[HSE03] thallium lead triiodide (No. 63): computed lowest direct band-gap energy E_dir = 2.673 eV [experiment: optical gap 2.17 eV (at an unstated temperature, by optical absorption, on a single crystal)]
[PBEsol] ordered Hg0.25Zn0.75S (No. 6), point defect P_S (site 3 of 4), biaxially strained by +2% in the (010) plane ({11-20} in parent hexagonal indices), 1 out of 16 replaced: ΔE_sub = 2.26 eV